DFT results

[r²SCAN+SOC] Pt3Au2Cu (space group P-3m1), -1.5% uniaxial strain along [1-100], other dimensions held: DOS within ~0.2 eV of E_F = 0.479 states/eV per atom
[r²SCAN+SOC] Pb₄Cd₂Se₅Te (space group P3̄m1, trigonal): ΔE_f = -0.55 eV per atom
[PBEsol+D3(BJ)] HgTlAlSeTe₃ (space group P1, triclinic) (remark: doubtful: it includes the strain energy of another functional's geometry): ΔE_f = -0.18 eV per atom
[DFT (PBEsol)] potassium actinium lanthanum telluride K₂AcLaTe₄ (space group P2/m, monoclinic): K_0 = 26 GPa
[DFT (PBEsol)] AgAl₂AsTe₂ (space group I4̄m2, tetragonal) (remark: doubtful): directional harmonic mean hole mass ⟨1/m_h*⟩⁻¹ = 0.222 mₑ
[DFT-LDA] hcp Ba (space group P6₃/mmc, hexagonal): cell volume per atom = 53.1 Å³/atom; vs observed: Ba (Im-3m): volume 63.44 Å³/atom (300 K, diffraction)
[SOGGA11] Sr-Mg-Zn-Ga compound SrMg₂ZnGa (space group I4mm, tetragonal): ΔE_f = -0.32 eV per atom
[DFT-LDA] Ta-Pt-Cu-Al compound TaPtCuAl (space group F4̄3m, cubic): DOS within ~0.2 eV of E_F = 0.486 states/eV per atom, mean Fermi speed = 4.787 10⁵ m/s
[HSE06+D3(BJ)] CuC₂NH₂Br (space group P1̄, triclinic), -1.2% (010) biaxial strain: calculated band gap = 2.18 eV
[r2SCAN meta-GGA] Zn3Al (space group C2/m), +1% biaxial strain in the (010) plane: DOS within ~0.2 eV of E_F = 0.275 states/eV per atom, mean Fermi speed = 13.90 10⁵ m/s
[HSE06 hybrid DFT] Ta-Cu-Al compound TaCu₂Al (space group Fm3̄m, cubic): K_0 = 167 GPa
[DFT (PBEsol)] hafnium oxide HfO₂ (space group C2/m, monoclinic): calculated min. direct gap = 4.863 eV; vs observed: HfO2 (monoclinic, P21/c): smallest direct gap 5.61 eV (powder, 300 K, diffuse reflectance)
[r2SCAN meta-GGA] cobalt aluminum germanide Co₂AlGe₂ (space group P3̄m1, trigonal), -1% (0001) biaxial strain: a = 3.982 Å, c lattice constant = 4.749 Å, calculated density = 7.386 g/cm^3, avg. NN distance r_NN = 2.378 Å, shortest Ge–X distance (X in the first shell) = 2.367 Å, longest Ge–X distance (X = first-shell neighbor) = 2.818 Å
[HSE06 hybrid DFT] Ti-Ta-W compound TiTa₂W₃ (space group P4/mmm, tetragonal): DOS within ~0.2 eV of E_F = 0.872 states/eV per atom
[TASK] lithium manganese tin selenide Li₂MnSnSe₄ (space group I4̄, tetragonal), +3% (001) biaxial strain: largest local magnetic moment (spin contribution) = 4.532 Bohr magnetons
[r2SCAN meta-GGA] Ca₂Zn₂O₂SeTe (space group P3m1, trigonal): calculated min. direct gap = 1.425 eV